Task: estimate the PBE result for cubic BaSrTi₂O₆ (Fm-3m, No. 225).
Answer: cell parameter a 7.957 Å

Task: estimate the r²SCAN-L result for cubic Ru₂TiGe (Fm-3m, No. 225).
Answer: cell parameter a 6.065 Å
When Ru2TiGe (Fm-3m) is measured, a = 6.034 Å (polycrystal, 300 K, powder X-ray diffraction).

Q: What does RPBE give for Sr2Bi2O5 (Pnma) (remark: it relaxed far from the starting structure)?
A: The cell parameter a is 18.920 Å, the unit-cell parameter b is 6.200 Å and the length of lattice vector c is 7.876 Å.
In the lab, it shows a = 14.293, b = 6.172, c = 7.651 Å (XRD, on the paper's own axes).

Q: What does r²SCAN0 give for triclinic BaZnP₂O₇ (P-1, No. 2)?
A: The cell parameter a is 5.290 Å, the unit-cell parameter b is 7.332 Å, the length of lattice vector c is 7.561 Å, the unit-cell parameter α is 102.57 degrees, the angle between the a and c axes is 92.44 degrees and the angle between the a and b axes is 94.20 degrees.

Task: estimate the PBE+D3 result for cubic Be₃Mn₄Si₃O₁₂S (P-43n, No. 218) (remark: D3 may have made this false).
Answer: cell parameter a 8.241 Å
Experimentally, it has a = 8.291 Å (helvite).

Task: estimate the PBE+U result for chalcopyrite AgFeSe₂.
Answer: cell parameter a 6.040 Å and length of lattice vector c 11.092 Å

Q: What does BEEF-vdW give for Ba3P3O10Cl (Pca21)?
A: The cell parameter a is 14.518 Å, the unit-cell parameter b is 5.692 Å and the length of lattice vector c is 14.435 Å.
In experiments on it, a = 14.277, b = 5.597, c = 14.159 Å (293 K, diffraction, on the paper's own axes).

Task: estimate the r²SCANh result for tetragonal U₃Si (I4/mcm, No. 140).
Answer: cell parameter a 6.062 Å and length of lattice vector c 8.426 Å
In experiments on it, a = 6.03, c = 8.7 Å (SiU3 type).

Q: What does vdW-DF-cx give for orthorhombic NaBaP₃O₉ (P2₁2₁2₁, No. 19)?
A: The cell parameter a is 5.769 Å, the unit-cell parameter b is 11.073 Å and the length of lattice vector c is 12.326 Å.
Experiment gives it a = 5.785, b = 11.055, c = 12.278 Å (diffraction, on the paper's own axes).

Q: What does revPBE give for D022 VPt₃?
A: The cell parameter a is 3.905 Å and the length of lattice vector c is 7.964 Å.
Experiment gives VPt3 (I4/mmm) a = 3.839, c = 7.796 Å (diffraction).

Q: What does RPBE give for Heusler Co₂TiSi?
A: The cell parameter a is 5.793 Å.
Experiment gives it a = 5.744 Å (powder XRD).

Task: estimate the BLYP result for orthorhombic BaMnF₄ (Cmc2₁, No. 36).
Answer: cell parameter a 4.284 Å, unit-cell parameter b 15.619 Å and length of lattice vector c 6.126 Å
Experimentally, it has a = 4.22, b = 15.1, c = 6 Å (255 K, diffraction, on the paper's own axes).

Task: estimate the PBE result for half-Heusler TiNiSn.
Answer: cell parameter a 5.951 Å
Measurements on it find a = 5.941 Å (AgAsMg type, powder).

Task: estimate the r²SCAN0 result for hexagonal W₅B₂₁ (P6₃/m, No. 176).
Answer: cell parameter a 8.931 Å and length of lattice vector c 6.311 Å

Task: estimate the r²SCAN0 result for cubic perovskite BaZrO₃.
Answer: cell parameter a 4.184 Å
When it is measured, a = 4.18 Å (perovskite).

Task: estimate the PBE0 result for CsCl-type TlBr (Pm-3m).
Answer: cell parameter a 4.027 Å
In experiments on it, a = 3.97 Å (cubic).

Task: estimate the rVV10 result for t-Na₃SbS₄.
Answer: cell parameter a 7.143 Å and length of lattice vector c 7.301 Å
Measurements on it find a = 7.165, c = 7.29 Å (diffraction).

Task: estimate the vdW-DF3-opt2 result for Yb₂CdS₄ thiospinel.
Answer: cell parameter a 11.097 Å
In experiments on it, a = 11.055 Å (experimental value from ICSD).

Q: What does BLYP give for rhombohedral ReCl₃ (R-3m, No. 166) (remark: it relaxed far from the starting structure)?
A: The cell parameter a is 10.637 Å and the length of lattice vector c is 40.261 Å.
In the lab, it shows a = 10.27, c = 20.37 Å.

Task: estimate the AM05 result for orthorhombic Cs₂CrO₄ (Pnma, No. 62).
Answer: cell parameter a 8.511 Å, unit-cell parameter b 6.332 Å and length of lattice vector c 11.332 Å
In experiments on Cs2CrO4 (Pnma), a = 8.363, b = 6.226, c = 11.135 Å (diffraction, on the paper's own axes).

Task: estimate the r²SCAN+D3 result for monoclinic MoF₅ (C2/m, No. 12) (remark: D3 may have made this false).
Answer: cell parameter a 9.437 Å, unit-cell parameter b 14.142 Å, length of lattice vector c 4.996 Å and angle between the a and c axes 97.96 degrees
Measurements on it find a = 9.65, b = 14.245, c = 5.31 Å (293 K, powder XRD, on the paper's own axes).

Task: estimate the revPBE+D3 result for CsCl-type TlI (Pm-3m) (remark: D3 may have made this false).
Answer: cell parameter a 4.345 Å
In experiments on TlI (Pm-3m), a = 4.2 Å (cP2).

Task: estimate the BLYP result for jadarite NaLiHSiB₃O₈.
Answer: cell parameter a 6.902 Å, unit-cell parameter b 14.054 Å, length of lattice vector c 7.877 Å and angle between the a and c axes 124.53 degrees

Q: What does PBEsol give for LBO (LiB3O5) (Pna21)?
A: The cell parameter a is 8.386 Å, the unit-cell parameter b is 7.353 Å and the length of lattice vector c is 5.221 Å.
When LiB3O5 (Pna21) is measured, a = 8.452, b = 7.387, c = 5.202 Å (148 K, diffraction, on the paper's own axes).